We ran spin-polarised G₀W₀@HSE06 on cubic CoKF<sub>3</sub> and found that its margin from the conduction edge up to the lowest empty d level by G0W0 from HSE06 is 0.44 eV. When BaSrNbMoO6 [P4/nmm] is calculated with r2SCAN meta-GGA, the density is 6.32 g/cm³, the cohesive energy is 6.21 eV/atom and the states at Fermi level is 0.067 per eV per atom. We ran r²SCAN+rVV10 on rhombohedral CsGeF<sub>3</sub> [R3m, No. 160] and found that its volume is 20.3 Å³/atom. When rhombohedral HfCu<sub>3</sub>LiS<sub>4</sub> [R3m, No. 160] is calculated with HSE06 hybrid DFT, the calculated band gap is 0.00 eV. When cubic ScTe [Fm-3m, No. 225] is calculated with r²SCAN+rVV10, the volume is 25.1 Å³/atom. Measurements on ScTe (P63/mmc) find a volume of 24.71 Å³/atom (293 K, diffraction). We ran r²SCAN+rVV10 on Rb2KAu3P2 [R-3m] and found that its formation energy is -0.53 eV/atom. When tetragonal SnNi<sub>2</sub>Hf<sub>2</sub> [P4<sub>2</sub>/mnm, No. 136] is calculated with r2SCAN meta-GGA, the formation energy is -0.58 eV/atom. We ran r²SCAN+U on rhombohedral Ti<sub>2</sub>MnMgO<sub>6</sub> [R3, No. 146] and found that its volume is 10.6 Å³/atom. We ran r2SCAN meta-GGA on rhombohedral Cu<sub>3</sub>YTe<sub>3</sub> [R-3, No. 148] and found that its electronic permittivity by r2SCAN is 11.87. We ran r2SCAN meta-GGA on orthorhombic AlMgAgF<sub>6</sub> [Imma, No. 74] and found that its calculated band gap is 3.38 eV. When monoclinic CrAlBi<sub>2</sub>O<sub>6</sub> [Pc, No. 7] is calculated with r²SCAN+U, the density is 8.52 g/cm³ and the energy above competing phases is 41 meV/atom. When B2CS [R3m] is calculated with r2SCAN meta-GGA, the calculated least direct gap is 4.04 eV. We ran derived from a Pourbaix diagram (r²SCAN+U, with tabulated energies of ions and oxides) on tetragonal TaMnBa<sub>2</sub>O<sub>6</sub> [I4/mmm, No. 139] and found that its largest driving force per Mn atom to decompose in water at pH 0 from 1.23 to 1.8 V is 4.76 eV. When hexagonal PbCuLa [P6<sub>3</sub>/mmc, No. 194] is calculated with r2SCAN meta-GGA, the density is 8.76 g/cm³, the cohesive energy is 4.08 eV/atom and the states at Fermi level is 0.16 per eV per atom. When triclinic HfCr<sub>3</sub>MgN<sub>5</sub> [P-1, No. 2] is calculated with r2SCAN meta-GGA, the density is 7.35 g/cm³, the energy above competing phases is 4 meV/atom and the cohesive energy is 5.43 eV/atom. We ran HSE06 hybrid DFT on trigonal Al<sub>2</sub>Cs<sub>2</sub>Sb<sub>2</sub>O<sub>7</sub> [P-3m1, No. 164] and found that its calculated band gap is 4.72 eV. We ran r²SCAN+rVV10 on orthorhombic TaAgRb<sub>2</sub>Se<sub>4</sub> [Fddd, No. 70] and found that its formation energy is -1.08 eV/atom. When cubic YF<sub>3</sub> [Pm-3m, No. 221] is calculated with GGA-PBE, the net magnetic moment is 0.00 μB/atom. When monoclinic AuBiBr<sub>6</sub> [C2/c, No. 15] is calculated with an optimally tuned hybrid with spin-orbit coupling, the calculated band gap is 2.82 eV. We ran r²SCAN+rVV10 on orthorhombic BeFeRbAs<sub>2</sub> [Cmme, No. 67] and found that its largest atomic moment is 3.01 μB and its lead of parallel spins over the best other order is -335 meV per magnetic atom. We ran r2SCAN meta-GGA on cubic BiAgCs<sub>2</sub>F<sub>6</sub> [Fm-3m, No. 225] and found that its bulk modulus is 43 GPa. When monoclinic VSO<sub>5</sub>H [C2/c, No. 15] is calculated with GGA-PBE, the volume is 11.3 Å³/atom. When BPSe3 [P213] is calculated with r2SCAN meta-GGA, the formation energy is -0.14 eV/atom. When Cs2ZnSi2P4 [C222] is calculated with r²SCAN+rVV10, the calculated band gap is 0.44 eV. When Na2Ag3O4 [C2/m] is calculated with r2SCAN meta-GGA, the formation energy is -0.61 eV/atom. When rhombohedral Be<sub>9</sub>Ni [R3m, No. 160] is calculated with r2SCAN meta-GGA, the net magnetic moment is 0.00 μB/atom. We ran GW (G₀W₀@r²SCAN) on cubic GeSiH<sub>2</sub> [P2<sub>1</sub>3, No. 198] (start: r²SCAN) and found that its calculated band gap is 4.16 eV. When hexagonal MnLiCl<sub>3</sub> [P6<sub>3</sub>22, No. 182] is calculated with r²SCAN+U, the largest altermagnetic splitting is 0.30 eV, the mean altermagnetic splitting is 0.046 eV and the lead of the best altermagnetic order over the best other is 6.9 meV per magnetic atom. We ran r2SCAN meta-GGA on body-centered cubic Ra and found that its calculated band gap is 0.00 eV. We ran GGA-PBE on TiO<sub>2</sub>(H) and found that its volume is 13.2 Å³/atom. Experiment gives TiO2 (P42/mnm) a volume of 10.40 Å³/atom (diffraction). When KBiF4 [P2_1] is calculated with PBE0, the formation energy is -2.64 eV/atom. We ran r²SCAN+U on tetragonal FeCuCl<sub>4</sub> [I-4, No. 82] and found that its volume is 25.3 Å³/atom.